[r²SCAN] Sc5Cu4Al (P4/mmm): E_f = -0.3 eV/atom
[SevenNet-l3i5 (machine-learned potential)] Ca2LaTaO6 (R-3), neutral oxygen-site vacancy (VO), 30-atom supercell, referenced to the pure elements: E_form = 6.5 eV
[r²SCAN] Pd2Cu3 (C2/m): density of electronic states g(E) within roughly 0.4 eV on either side of the Fermi level = 0.366 states/eV per atom
[HSE06] alpha-NiMoO4 (C2/m), magnesium substituting for molybdenum (MgMo) (site 1 of 2), sublattice concentration 1/4 (remark: doubtful): calculated maximum gap around the Fermi energy = 0.882 eV [measured: undoped NiMoO4 (monoclinic alpha-NiMoO4, C2/m): band gap 2.35 eV (powder, UV-Vis absorption)]
[HSE06] Fe3Al4 (C2/m), gold substituting for iron (AuFe) (next to 8 Al and 4 Fe), 11.1% Au substitution: density of electronic states g(E) within roughly 0.4 eV on either side of the Fermi level = 0.211 states/eV per atom, spin polarisation near the Fermi level = -17.46 %, total spin moment per cell = 17.17 μB, largest local magnetic moment (spin contribution) = 2.690 μB
[r²SCAN] Zr3TiMoC5 (Cm), neutral oxygen interstitial defect (O_{i}), 30-atom supercell, referenced to the pure elements (remark: doubtful: it includes the strain energy of another functional's geometry): E_form = 0.9 eV
[HSE06] Pd2AuZn (P4/mmm): density of electronic states g(E) within roughly 0.4 eV on either side of the Fermi level = 0.258 states/eV per atom, Hill shear modulus = 43.89 GPa, E_VRH = 120.0 GPa, elastic stiffness coefficient c11 = 208.3 GPa, elastic stiffness coefficient c12 = 92.86 GPa, elastic stiffness coefficient c13 = 145.2 GPa
[r2SCAN+rVV10] 2H-WTe2 (P63/mmc), neutral interstitial tungsten (W_{i}), Te-rich case, periodic cell with 24 atoms: E_form = 3.6 eV